Simulation summary

Calculations on B1 SrO (+0.75% strain applied along the [001] axis) with PBEsol+SOC yield a theoretical Eg of 3.17 eV. In experiments on unstrained SrO (Fm-3m), the band gap is 5.7 eV.

Calculations on HfTe3 (No. 11) with HSE12s+SOC yield a theoretical Eg of 0.00 eV.

Calculations on Li5PS (P4/mmm) with DD-PBE0 yield a theoretical Eg of 2.46 eV.

With N12-SX, we obtain for 1T-TiSe2 a theoretical Eg of 0.00 eV. When it is measured, the band gap is 0.07 eV.

With HSE, we obtain for Al6P5As (No. 21) (+2.4% strain applied along the [010] axis) a theoretical Eg of 2.12 eV.

With HISS, we obtain for AgTiF6 (No. 2) ((001)-plane biaxial strain: +0.5%) a theoretical Eg of 3.88 eV.

Calculations on ordered ZnS0.2Te0.8 (No. 44) with HSE yield a theoretical Eg of 1.92 eV.

With HSE, we obtain for CuAuYMg (No. 216) a theoretical Eg of 0.00 eV.